Within MS1, C6H12N4O8Ge (#2) (remark: doubtful: it includes the strain energy of another functional's geometry) is found to have a formation energy of -0.32 eV per atom.
MgY2Ag (#99) was studied in rSCAN (remark: doubtful: it includes the strain energy of another functional's geometry), where its formation energy equals -0.12 eV per atom.
Within LDA, Ni3Sn-type Mn3Sn is found to have a density of states within about 0.2 eV of the Fermi level of 0.915 states/eV per atom, a spin polarisation near the Fermi level of -32.89 % and a largest spin moment on one atom of 3.585 μB. Experimentally, it has an ordered moment of 3 μB (hexagonal, AB-stacked breathing kagome, for Mn, neutron diffraction).
K2HgSe2 (#12) was studied in HSE06, where its theoretical smallest direct gap equals 2.621 eV and its hole mass (harmonic mean over directions) equals 1.041 m_e.
Sr2Ni4Mg3Zn3 (#65) was studied in HSE06 (remark: doubtful: it includes the strain energy of another functional's geometry), where its formation energy equals -0.12 eV per atom.
Sr2SnO4 (#14) (+1.6% [010] uniaxial strain) was studied in PBEsol, where its electron effective mass equals 0.38 electron masses.
Within r2SCAN, Cu3AuLi6 (C2) is found to have a theoretical band gap of 0.00 eV.
SiF4 (I-43m) was studied in r2SCAN, where its theoretical smallest direct gap equals 9.467 eV.
Within rev-vdW-DF2, Sb4S3 (R-3m) (-1% biaxial strain in the (0001) plane) is found to have a density of states within about 0.4 eV of the Fermi level of 0.133 states/eV per atom, an energy relative to the unstrained cell of 1.463 meV/atom and a mean in-plane stress, positive in tension of -0.895 GPa.
Ba2NbMoO6 (Fm-3m) (at 10 GPa) was studied in vdW-DF2 (remark: not the ground state), where its magnetic moment equals 0.04 μB per atom.
full-Heusler Co2FeAl was studied in PBEsol, where its density of states within about 0.2 eV of the Fermi level equals 0.280 states/eV per atom, its mean Fermi velocity equals 5.997 10⁵ m/s, its spin polarisation near the Fermi level equals 56.74 % and its largest spin moment on one atom equals 2.689 μB. Experiment gives CoFe0.5Al0.5 (Pm-3m) an ordered moment of 2.68 μB (film, 10 nm, for Fe, 300 K, XMCD sum rules).
1T-Gd2CCl2 (#164) was studied in HSE06+D3(BJ), where its theoretical band gap equals 1.08 eV. As measured, it has a band gap of 0.39 eV (layered trigonal MXene-type, powder, UV-vis-NIR diffuse reflectance).
Within MACE-MPA-0 (machine-learned potential), ordered Sc0.8Al0.2N (#87) is found to have an elastic constant C44 of 169.3 GPa, a Poisson's ratio (Hill average) of 0.215, a longitudinal speed of sound in a polycrystal of 9.912 km/s, a transverse speed of sound in a polycrystal of 5.972 km/s and an elastic Debye temperature of 886.8 K.
BaAg2IrF8 (P2/m) (+3% biaxial strain in the (100) plane) was studied in PBEsol, where its magnetic moment equals 0.08 μB per atom.
CsCl-type TaRu was studied in PBEsol, where its volume equals 15.5 Å³ per atom. Experiment gives it a volume of 16.19 Å³/atom (diffraction).
ZrAl2 (P6222) was studied in r2SCAN, where its formation energy equals -0.14 eV per atom. As measured, ZrAl2 (P63/mmc) has a formation enthalpy of -169 kJ/mol (give or take 0.023, at 298 K, by solution calorimetry).
Within r2SCAN, Al4Ni3Ag (#115) (-0.8% [001] uniaxial strain) is found to have a density of states within about 0.2 eV of the Fermi level of 0.335 states/eV per atom, an energy relative to the unstrained cell of 0.447 meV/atom and a uniaxial stress, positive in tension of -1.211 GPa.
ordered Ga0.5Al0.5P (#156) (under biaxial strain of +2% in the (0001) plane, other dimensions fixed) was studied in PBEsol, where its mean distance to the nearest neighbour equals 2.388 Å, its shortest distance from Ga to its first shell of neighbours equals 2.383 Å and its longest distance from Ga to its first shell of neighbours equals 2.397 Å.
Within r2SCAN, Ba2CaNbS6 (#12) (P = 1 GPa) is found to have a theoretical band gap of 0.00 eV.
Within PBEsol, Ti3Ni4Ge2Si2 (#71) is found to have a volume of 13.1 Å³ per atom.
CdHg3Zn3Te7 (R3m) (-2.4% biaxial strain in the (0001) plane) was studied in r2SCAN, where its theoretical smallest direct gap equals 0.278 eV.
Co5Al (#189) (P = 4 GPa) was studied in PBEsol+DMFT, where its theoretical band gap equals 0.00 eV.
Ni2B (I4/mcm) was studied in TPSS, where its density of states within about 0.2 eV of the Fermi level equals 0.604 states/eV per atom.
Within MACE-MPA-0 (machine-learned potential), Y2NiZn3 (#25) is found to have a formation energy of -0.40 eV per atom.